With LDA, we obtain for half-Heusler TiNiSi a bulk modulus B of 183 GPa.
With PET-OMAD-S (machine-learned potential), we obtain for NbP in I41md (at 6 GPa) a bulk modulus B of 203 GPa. In the lab, NbP (I41md) at ambient pressure shows a bulk modulus of 207 GPa (synchrotron XRD in a diamond anvil cell).
Calculations on CdZnS2 in P3m1, trigonal with PET-OMAD-S (machine-learned potential) yield a bulk modulus B of 66 GPa.
With PBEsol, we obtain for GaAlP2 in P-4m2, tetragonal (ε_biax = +1.2% in the (110) plane) a bulk modulus B of 82 GPa.
Calculations on Cu3SbTe4 in P-43m with PBEsol yield a bulk modulus B of 53 GPa.
Calculations on Na2PtH4 in I4/mmm, tetragonal (ε_biax = -1% in the (001) plane) with PBEsol yield a bulk modulus B of 27 GPa.
Calculations on CuAl3 in P4/mmm with PBEsol yield a bulk modulus B of 98 GPa.
With PBEsol, we obtain for AlBNP in P3m1, trigonal ([1-100] axis strained uniaxially by -0.5%) a bulk modulus B of 174 GPa.
Calculations on CuPt in P4/mmm, tetragonal with PBEsol yield a bulk modulus B of 226 GPa.
Calculations on TaCo2Al in P4/mmm, tetragonal with PBEsol yield a bulk modulus B of 217 GPa.
With MACE-MPA-0 (machine-learned potential), we obtain for HfZrMo2N4 in P4/mmm, tetragonal a bulk modulus B of 279 GPa.
Calculations on CaPb3Se4 in Pm-3m, cubic with PBEsol yield a bulk modulus B of 54 GPa.
With LDA, we obtain for Heusler HfPd2Al a bulk modulus B of 186 GPa.
With PBEsol, we obtain for zinc-blende MgSe in F-43m a bulk modulus B of 48 GPa. When MgSe (Fm-3m) is measured, the bulk modulus is 62.8 GPa (powder, energy-dispersive X-ray diffraction under pressure).
Calculations on RuPtAgAl in F-43m, cubic with PBEsol yield a bulk modulus B of 206 GPa.
With SevenNet-l3i5 (machine-learned potential), we obtain for YScAlN3 in P3m1, trigonal a bulk modulus B of 180 GPa.